Ba2 O6 Ti1 Zr1 (No. 25), +1% biaxial strain in (010), no Poisson relaxation by vdW-DF-cx (remark: doubtful) → harmonic average of the effective mass of holes over crystal directions 1.305 m₀
Tl2ClI (Amm2), -3% uniaxial strain along [100] by DFT (PBEsol) → conduction-band effective mass 0.32 m₀
Cr1 Ni1 Pd1 Pt1 (No. 65) by DFT (PBE) → total magnetic moment per atom 0.59 μ_B/atom
Ga1 In3 S1 Se3 (No. 156) by PBE+D3(BJ) → min. optical phonon freq. at Γ (imag. as negative) 17.14 cm^-1
S1 Se1 Ti1 (No. 10) by PBE+D3(BJ) → D_calc 4.570 g/cm^3, mean distance to the closest neighbouring atom 2.454 angstrom, unit-cell parameter a 5.727 angstrom, b 3.408 angstrom, cell length c 5.915 angstrom, conventional-cell β 90.93 deg
2H-AgGaO2 (No. 194) by PET-OMat-S (machine-learned potential) (remark: without LO-TO splitting) → highest-frequency Γ mode without LO–TO splitting 652 cm^-1 [measured: AgGaO2 (3-layer polytype, R-3m): highest zone-centre phonon 674 cm⁻¹ (powder, Raman)]
Li2 O6 P1 Ta1 (No. 146) by MACE-MPA-0+D3(BJ) (machine-learned potential) → min. optical phonon freq. at Γ (imag. as negative) 138.7 cm^-1
Au1 I1 Te2 (No. 51), biaxially strained by -1.5% in the (010) plane by r2SCAN meta-GGA → d_max from Au to its first coordination shell 2.713 angstrom, (010) out-of-plane strain 0.812 %
gamma-MgH2 (No. 60), +2% biaxial strain in (001), no Poisson relaxation by vdW-DF-cx → computed energy gap 3.79 eV
O6 Pb2 Ru1 Ti1 (No. 87), uniaxial [001] strain of -1.6% by r2SCAN meta-GGA → atomic volume 12.2 A^3/atom
Ge1 O4 Zr1 (No. 31) by DFT-LDA → conduction-band effective mass 0.41 m₀
Ge1 Hf1 O8 Si2 (No. 47), uniaxial [100] strain of +3.6% by DFT (PBE) → conduction-band effective mass 0.36 m₀